First-principles data

r²SCAN+rVV10 gives monoclinic Cd₄S₄HCl (P2₁/m) an average volume per atom of 23.7 Å³ per atom.
r2SCAN meta-GGA predicts that rhombohedral NbCsF₆ (R-3) has an average volume per atom of 18.1 Å³ per atom. When NbCsF6 (R-3) is measured, the volume is 18.22 Å³/atom (diffraction).
HSEsol gives trigonal AlZnPS (P3m1) an average volume per atom of 19.8 Å³ per atom.
r²SCAN+rVV10 gives In (P-6m2) an average volume per atom of 26.2 Å³ per atom. In the lab, In (I4/mmm) shows a volume of 26.14 Å³/atom (diffraction).
r²SCAN+rVV10 gives trigonal Bi₂Te₃ (P-3m1) an average volume per atom of 35.7 Å³ per atom. Measurements on Bi2Te3 (R-3m) find a volume of 33.87 Å³/atom (diffraction).
r²SCAN+rVV10 gives orthorhombic CuSc₂LiRb₄P₄ (I222) an average volume per atom of 25.8 Å³ per atom.
r2SCAN meta-GGA gives tetragonal ordered ReAlGe₀.₅Si₀.₅ (P4mm) an average volume per atom of 13.9 Å³ per atom.
r2SCAN meta-GGA gives Tl2Th2O5 (C2/m) an average volume per atom of 20.8 Å³ per atom.
r2SCAN meta-GGA gives orthorhombic GaCo₇Zr₄ (Amm2) an average volume per atom of 14.3 Å³ per atom.
r2SCAN meta-GGA predicts that hexagonal AuCu₃O₄ (P-6m2) has an average volume per atom of 11.2 Å³ per atom.
r2SCAN meta-GGA predicts that orthorhombic Co₉Y₂Si (Immm) has an average volume per atom of 13.8 Å³ per atom.
r2SCAN meta-GGA gives orthorhombic Mo₂Ti₆N₉ (Imm2) an average volume per atom of 10.0 Å³ per atom.